Calculated properties

Ca₂Bi₃ [Immm, No. 71] / PET-OMat-S (machine-learned potential) / modulus of rigidity (Hill average) 15.49 GPa / isotropic Young's modulus in the Voigt–Reuss–Hill (VRH) scheme 40.88 GPa / Poisson's ratio from the Hill-averaged bulk and shear moduli 0.320 / speed of sound (longitudinal, polycrystalline) 2.869 km/s / S-wave velocity of the polycrystalline material 1.477 km/s / θ_D from elastic constants 153.4 K
CdI2-type titanium(IV) telluride, uniaxial [11̄00] strain of +0.5% / DFT (LDA) / cell volume per atom 25.4 Å^3/atom [measured: unstrained TiTe2 (P-3m1): volume = 26.76 Å³/atom (diffraction)]